DFT results

According to DFT (PBEsol), AlCuFe (space group P4/nmm) (spins parallel) has a mean atomic volume of 11.9 A^3/atom.
At the DFT (PBEsol) level, Sc2Mn2Ga2C (space group C2/m) (-1.6% biaxial strain in the (001) plane) shows a mean atomic volume of 13.9 A^3/atom.
At the DFT (PBEsol) level, Co3Pd (space group P-6m2) (spins ferromagnetic) shows a mean atomic volume of 11.7 A^3/atom.
According to MACE-MPA-0 (machine-learned potential), Ge4Ni3 (space group C2/m) has a mean atomic volume of 14.5 A^3/atom.
At the AM05 level, CaO3Zr (space group Amm2) shows a mean atomic volume of 14.1 A^3/atom. When CaO3Zr (Pm-3m) is measured, the volume is 12.99 Å³/atom (diffraction).
According to DFT (r2SCAN), AgNiPt4 (space group P4/mmm) (no spin) has a mean atomic volume of 14.8 A^3/atom.
At the DFT (PBEsol) level, Ru2Ta (space group P6_422) (at 6 GPa) shows a mean atomic volume of 14.7 A^3/atom.
At the PET-OMat-S (machine-learned potential) level, LiNi5P (space group P4/mmm) shows a mean atomic volume of 11.3 A^3/atom.
At the DFT (r2SCAN) level, CoGeRh2 (space group I4/mmm) (remark: doubtful: it relaxed to a cell whose proportions differ from the given one's by over 8%) shows a mean atomic volume of 13.2 A^3/atom.
At the MACE-MPA-0 (machine-learned potential) level, GeTi3 (space group Pm-3n) shows a mean atomic volume of 15.5 A^3/atom.
At the DFT (PBEsol) level, Br6MgSbTl (space group P-31c) shows a mean atomic volume of 33.9 A^3/atom.
According to hybrid DFT (HSE06), HgLi2Se4Si (space group Ama2) has a mean atomic volume of 24.4 A^3/atom.
According to PBEsol+D3(BJ), BaS (space group Pm-3m) (at 6 GPa) has a mean atomic volume of 23.9 A^3/atom. Experiment gives BaS (Fm-3m) at ambient pressure a volume of 32.58 Å³/atom (diffraction).
At the vdW-DF2 level, Al3BN2P2 (space group P3m1) shows a mean atomic volume of 13.8 A^3/atom.
According to DFT (PBEsol), Cr2MnMoO8 (space group Cm) has a mean atomic volume of 11.3 A^3/atom.
At the PET-MAD-S 1.6 (machine-learned potential) level, CsHgGaF6 (space group P312) shows a mean atomic volume of 19.8 A^3/atom.